Simulation summary

formula & symmetry & case & experiment & method & remark & work function Φ [eV] \\
\hline
hcp Ni(10-10) & P6$_3$/mmc & film thickness 10.8 Å & Ni (fcc, Fm-3m): work function = 5 eV (photoelectric) & DFT (PBE) & - & 4.91 \\
Ni$_2$InSb(100) & Pmn2$_1$ & film thickness 5.7 Å & - & DFT (r2SCAN) & - & 4.62 \\
NbSiC$_2$(10-10) & P6$_3$mc & film thickness 13.7 Å & - & DFT (PBE) & - & 3.39 \\
Pt$_2$Rh & - & (0001) slab, roughly 14 Å in thickness, corresponding to a {111} face of the cubic parent & - & DFT (PBEsol) & - & 5.71 \\
FeB-type TiSi & Pnma & (100) surface, 6.5 Å film & - & PW91 & doubtful & 2.72 \\
MnFe$_3$(11-20) & P-6m2 & film thickness 6.1 Å & - & DFT (PBEsol) & doubtful & 4.55 \\
NbPS(001) & Immm & film thickness 6.0 Å & - & r²SCAN+rVV10 & - & 5.06 \\
purple gold (AuAl$_2$) & - & (110) face, film thickness 4.3 Å & - & DFT (PBE) & - & 4.47 \\
Sb$_2$SeTe$_2$ & - & P-on-Se substitution (PSe) (6-fold site) in a sheet, site fraction 1/4 & - & PBE+D3(BJ) & doubtful & 4.82 \\
W$_2$MoS$_3$Se$_3$ & - & P-on-Se substitution (PSe) (site 3 of 3) in a sheet, with 11.1% phosphorus & - & DFT (PBEsol) & doubtful & 5.46 \\
RhPb$_2$(101) & I4/mcm & film thickness 8.8 Å & - & optB88-vdW & - & 4.12 \\
NiGe & - & (100) slab, ~8 Å thick, outermost Ge replaced by Al & - & DFT-LDA & - & 4.40 \\
NbAs$_2$(100) & C2/m & film thickness 16.2 Å & - & DFT (PBEsol) & - & 4.69 \\
TaS2 & R-3m & sheet, 1 layer & TaS2 (P63/mmc): work function = 5.6 eV & RPBE & - & 4.93 \\
AuPt(110) & P4/mmm & film thickness 9.9 Å & - & DFT (PBE) & - & 5.63 \\
PtNi$_3$Al$_4$(100) & Cmmm & film thickness 14.6 Å & - & DFT (PBEsol) & - & 4.33 \\
Ga$_3$AsBi$_2$(010) & Imm2 & film thickness 19.4 Å & - & DFT (PBEsol) & - & 4.21 \\
Fe & - & (0001) slab, ~10 Å thick, outermost Fe replaced by Ni & - & DFT (PBE) & doubtful & 4.91 \\
MoPt2-type VPt2 & Immm & (010) surface, 3.8 Å film & - & revPBE & - & 5.37 \\
CoNi2Si6 & Immm & (100) surface, 5.7 Å film & - & PW91 & - & 4.84 \\
MgLaAuAl & F-43m & (110) surface, 12.7 Å film & - & DFT (PBE) & - & 3.46 \\
ordered Zr$_{0.5}$Hf$_{0.5}$N(110) & P4/mmm & film thickness 9.0 Å & - & DFT (PBE) & - & 2.12 \\
InP & - & (110) slab, ~8 Å thick, outermost In replaced by Ga & - & AM05 & - & 5.09 \\
RuIr & P4/mmm & (110) surface, 9.5 Å film & - & DFT (PBE) & - & 5.22 \\